DFT results

Cu1 Lu3 O6 (P-1) | PBEsol | cell volume per atom 12.1 Å3/atom
Be2Mg5ZnS8 (C2) | HSE06 | cell volume per atom 19.9 Å3/atom
Mn2Fe2Pd3Ni (F222) | PBEsol | cell volume per atom 13.1 Å3/atom
PdNiSn4 (P4/mmm) | PET-OMat-S (machine-learned potential) | cell volume per atom 22.2 Å3/atom
S1 Se1 W1 (Pnnm) | r2SCAN+D3(BJ) | cell volume per atom 19.3 Å3/atom
TaAsO5 (P4/n) | PBEsol | cell volume per atom 12.4 Å3/atom
Cd4 Ge1 Pt4 Si3 (Pm) | PET-OMAD-S (machine-learned potential) (remark: doubtful: it relaxed to a cell whose proportions differ from the given one's by over 8%) | cell volume per atom 16.7 Å3/atom
Bi1 F1 Se2 Sr1 (P4/nmm) | HSE06+D3 | cell volume per atom 24.9 Å3/atom
Ga2AlN2P (C2) | SevenNet-l3i5 (machine-learned potential) | cell volume per atom 14.0 Å3/atom
Nb1 S11 Se1 Ta3 (Pm) | rev-vdW-DF2 | cell volume per atom 18.9 Å3/atom
La2 O3 (R-3c) | HSE06 | cell volume per atom 17.5 Å3/atom [observed: La2 O3 (Ia-3): volume = 18.62 Å³/atom (diffraction)]
O1 S2 W1 (Cmme) | HSE06 (remark: doubtful: it relaxed to a cell whose proportions differ from the given one's by over 8%) | cell volume per atom 26.4 Å3/atom
Hf2 Pt1 Se4 Te2 (Cm) | HSE06+D3 | cell volume per atom 25.7 Å3/atom
Bi2Sb4Se3Te6 (Cm) | rVV10 | cell volume per atom 32.8 Å3/atom
Al1 In1 Se2 (C2/c) | MACE-MPA-0 (machine-learned potential) | cell volume per atom 28.4 Å3/atom
Ge1 O4 Sr2 (P21/c) | rigid-ion Morse (force field) | cell volume per atom 15.5 Å3/atom